Calculated properties

MoTe4Br, sheet, -1% uniaxial strain in its plane, at right angles to a shortest lattice vector by r2SCAN => ionisation energy 5.33 eV
Tl$_4$PbTe$_3$ (I4/mcm), +0.75% biaxial strain in the (001) plane by PBEsol => theoretical band gap 0.00 eV; vs experiment: unstrained Tl4PbTe3 (tetragonal, I4/mcm): band gap 0.19 eV (single crystal, ellipsometry / UV-vis diffuse reflectance)
Mg$_2$GeSnO$_6$ (Cc), +0.5% biaxial strain in the (100) plane by r2SCAN => cell volume per atom 12.8 Å3/atom
hcp Cu (P63/mmc) by PBE => density of states within about 0.2 eV of the Fermi energy 0.332 states/eV per atom, Fermi-surface average of v$_F$ 9.613 10⁵ m/s, arithmetic mean of the Voigt and Reuss shear moduli 49.56 GPa, modulus of elasticity (Hill average) 132.8 GPa, C11 209.7 GPa, C12 118.1 GPa; vs experiment: Cu (Fm-3m): shear modulus 45.5 GPa (polycrystal, 291 K, worked, oscillation method), Young's modulus 129.8 GPa (isotropic)
PbGe$_9$ (Cm) by PBE => E$_{form}$ 0.07 eV atom⁻¹
In$_2$AlGaN$_4$ (Cm), +0.5% biaxial strain in the (100) plane by PET-OMat-S (machine-learned potential) => cell volume per atom 13.6 Å3/atom
W$_2$MoSi$_6$ (Fmmm), -1.5% uniaxial strain along [001] by PBEsol => a 4.534 angstrom, unit-cell parameter b 7.840 angstrom, unit cell dimension c 13.38 angstrom, calculated density 8.831 g/cm3, nearest-neighbor distance averaged over all atoms 2.576 angstrom, shortest Mo–neighbor distance in the first coordination shell 2.576 angstrom
cubic lanthanum dihydride, -0.75% uniaxial strain along [001] by PET-OMAD-S (machine-learned potential) => cell volume per atom 14.6 Å3/atom; vs experiment: unstrained LaH2 (Fm-3m): volume 15.09 Å³/atom (diffraction)
Ge₃SSeTe (P3m1) by PBEsol => softest optical mode frequency at q = 0 (negative if unstable) 53.05 cm⁻¹
Cu$_3$TeS$_3$Cl (R3m) by LDA => theoretical band gap 0.73 eV
MgPb (Pmma), +1.5% biaxial strain in the (001) plane by r2SCAN => cell volume per atom 26.0 Å3/atom
Fe$_3$Co$_6$InAl$_2$ (Immm), -3.6% biaxial strain in the (001) plane by PBEsol => magnetic moment per atom 1.23 μ_B/atom
Pb2HfNbO6 (P4/mmm), +6.75% shear strain between [110] and [001] by PBE => nearest-neighbor distance averaged over all atoms 2.191 angstrom, shortest O–neighbor distance in the first coordination shell 2.034 angstrom, longest center-to-vertex distance in the O coordination polyhedron 2.098 angstrom
Sc$_2$Ge$_3$Te$_6$ (R3m), +1% biaxial strain in the (0001) plane by rVV10 => density of states within about 0.4 eV of the Fermi energy 0.264 states/eV per atom
Al$_3$As$_2$Sb (Imm2), +1% uniaxial strain along [010] by MACE-MPA-0 (machine-learned potential) => elastic strain energy 0.658 meV per atom, uniaxial stress (+ tensile, − compressive) 0.832 GPa
Ti2WVO8 (Cmmm) by WC (remark: not the ground state) => cell volume per atom 10.5 Å3/atom